Computed values

A two-dimensional (2D) nanosheet of LaYGeI2 (-1.5% biaxial strain in its plane) was studied in GGA-PBE, where its mean nearest-neighbor separation equals 3.072 Å, its thickness excluding van der Waals radii equals 7.412 Å, its shortest Y–neighbor distance in the first coordination shell equals 2.933 Å and its longest Y bond length in the first coordination shell equals 3.174 Å. Within rigid-ion Morse (force field), SrAl2ZrO6 [R32, #155] is found to have a cell volume per atom of 10 A^3/atom. GeSi2N4 [Pm] (-1.6% uniaxial strain along [001]) was studied in GFN1-xTB (tight binding), where its hole eff. mass (directional harmonic avg.) equals 1.944 m_e, its elastic strain energy equals 1.819 meV/atom and its uniaxial stress (tension positive) equals -3.013 GPa. Within GGA-PBE, MnGa4 [Im-3m, #229] is found to have a maximum local spin moment of 1.228 μB. In the lab, it shows an ordered moment of 0.8 μB (cubic PtHg4 type, for Mn, 1.5 K, neutron powder diffraction). Ti2PdNiSi4 [Pm, #6] (+6.75% shear strain between [010] and [001]) was studied in GGA-PBEsol, where its theoretical electronic band gap equals 0.0 eV. HfPdSi4 [Amm2, #38] (at 4 GPa) was studied in BLYP, where its electronic density of states near the Fermi level (within about 0.2 eV) equals 0.483 states/eV per atom. Within PBE+D3(BJ), W3TaSe5Te3 [Pm, #6] is found to have a density of 9.615 g/cm^3, a mean nearest-neighbor separation of 2.593 Å, a cell parameter a of 5.886 Å, a b-axis length of 3.398 Å, a c-axis lattice parameter of 13.04 Å and an angle β between the conventional lattice vectors a and c of 90.12 degrees. TaSiC2 [Pm, #6] (-1.5% uniaxial strain along [001]) was studied in CHGNet 0.3.0 (machine-learned potential), where its elastic strain energy equals 0.543 meV/atom and its uniaxial stress (tension positive) equals -1.159 GPa. CdZn3Se4 [P-43m, #215] was studied in GGA-PBEsol, where its softest optical mode frequency at q = 0 (negative if unstable) equals 49.75 cm^-1 and its birefringence n_∥ − n_⊥ relative to the optic axis equals 0.000. Within r²SCAN, CdIn [P-6m2] (remark: doubtful) is found to have a mean magnitude of the group velocity on the Fermi surface of 13.39 10⁵ m/s. Within GGA-PBE, Ni3Cu3Sn2 [Amm2] (-1.2% biaxial strain in the (100) plane) is found to have a theoretical electronic band gap of 0.0 eV. LaErPAs [R3m] (+0.5% uniaxial strain along [0001]) was studied in GGA-PBE (remark: doubtful), where its electronic density of states near the Fermi level (within about 0.2 eV) equals 0.882 states/eV per atom and its spin polarization P close to the Fermi level equals -66.19 %. Within rev-vdW-DF2, h-BN [P63/mmc] (-1% biaxial strain in the (0001) plane) is found to have a lattice strain perpendicular to the (0001) planes of -0.158 %. Within DFT-LDA, stishovite (SiO2) [P4_2/mnm, #136] is found to have an average high-frequency dielectric constant of 3.457, a n_avg (long-wavelength limit, mean over directions) of 1.859 and a birefringence n_∥ − n_⊥ relative to the optic axis of 0.045. Experiment gives SiO2 (P42/mnm) a refractive index of 1.799 (stishovite, at 589 nm, single value) and a size of the birefringence of 0.027 (stishovite, at 589 nm, uniaxial positive). Experiment gives SiO2 (amorphous) an electronic permittivity of 2.25. Within HSE06+D3(BJ), CdZn2Te3 [P3m1, #156] is found to have a theoretical electronic band gap of 1.6 eV. thortveitite-type In2Ge2O7 [C2/m, #12] was studied in GGA-PBEsol, where its cell volume per atom equals 13 A^3/atom. When it is measured, the volume is 12.73 Å³/atom (300 K, diffraction). Cu2MnInF7 [Imma, #74] was studied in PBE+U, where its formation energy from the elements equals -2.2 eV per atom. Within rigid-ion Morse (force field), tetragonal ZrO2 (-3% uniaxial strain along [001]) (remark: doubtful: this method may have relaxed the cell to another structure than the given one) is found to have a cell volume per atom of 11 A^3/atom. In experiments on unstrained ZrO2 (P42/nmc), the volume is 11.16 Å³/atom (diffraction). A sheet of GaS (+1.5% uniaxial strain in its plane, at right angles to a shortest lattice vector, other dimensions held) was studied in HSE06@PBE, where its theoretical electronic band gap equals 3.2 eV. Within MACE-MPA-0 (machine-learned potential), Sc2InN3 [P-3m1, #164] is found to have a cell volume per atom of 12 A^3/atom. GaB5N6 [P-62m, #189] was studied in r2SCAN+D3(BJ), where its hole eff. mass (directional harmonic avg.) equals 0.952 m_e. HfTi7Si8 [Pm, #6] (-2.4% uniaxial strain along [100]) was studied in PET-MAD-S 1.6 (machine-learned potential), where its elastic strain energy equals 7.580 meV/atom and its uniaxial stress (tension positive) equals -6.746 GPa. Within GGA-PBEsol, beta-HScO2 is found to have a cell volume per atom of 9 A^3/atom. TeSeO6 [Pmma, #51] was studied in GGA-PBE, where its theoretical electronic band gap equals 0.0 eV.